Calculated properties

Compound, Space group, Case, experiment, Method, Remark, Result
Mo5Ta, "Cmmm, no. 65", +2% biaxial strain parallel to (001), -, SCAN, "doubtful: the average over energy may be far from the value at the Fermi level itself, and can even change the other way", density of states within about 0.2 eV of the Fermi level 0.507 states/eV per atom
ZnMg3Se4, "P-43m, no. 215", -, -, GGA-PBE, -, elastic constant C44 25.59 GPa; Poisson's ratio (Hill average) 0.331; longitudinal speed of sound in a polycrystal 4.468 km/s; transverse speed of sound in a polycrystal 2.243 km/s; elastic Debye temperature 252.6 K
NiPtRu2, "P2/m, no. 10", under 5 GPa, -, GGA-PBE, -, density of states within about 0.2 eV of the Fermi level 1.423 states/eV per atom; mean Fermi velocity 3.189 10⁵ m/s
WTeSe, -, sheet, -, GGA-PBEsol, -, electron affinity 3.45 eV
Sc3In2N5, "C2/m, no. 12", -, -, r²SCAN, doubtful: it includes the strain energy of another functional's geometry, formation energy -1.27 eV per atom
NbW2MoS8, Pmm2, +2% biaxial strain in the (010) plane, -, r2SCAN+rVV10, -, computed band gap 0.00 eV
CsLaCl4, R-3m, at 4.5 GPa, -, GGA-PBEsol, -, lowest optical phonon at the zone centre (negative if imaginary) 49.73 cm⁻¹
ZnTe, "P6_3mc, no. 186", -, ZnTe (F-43m): band gap 2.39 eV (2 K), HSE06@PBE, -, computed band gap 2.22 eV